Calculated properties

hybrid DFT (HSE06) predicts that ordered Ta1.5Nb0.5Mo in No. 123 has a formation energy per atom of -0.14 eV atom⁻¹.
WC predicts that IrPdCuAl in No. 216 has a density of states within about 0.2 eV of the Fermi energy of 0.378 states/eV per atom and an average electron speed at the Fermi level of 5.399 10⁵ m/s.
MACE-MPA-0 (machine-learned potential) predicts that ordered Ti0.5Zr0.5WSi in No. 107 (remark: without LO-TO splitting) has a highest phonon wavenumber at q = 0 (without LO–TO splitting) of 357 cm⁻¹.
OFR2 gives VRh3 in No. 221 ([111] axis strained uniaxially by +0.75%) a V/N of 13.4 Å³ per atom. Experimentally, unstrained VRh3 (Pm-3m) has a volume of 13.55 Å³/atom (diffraction).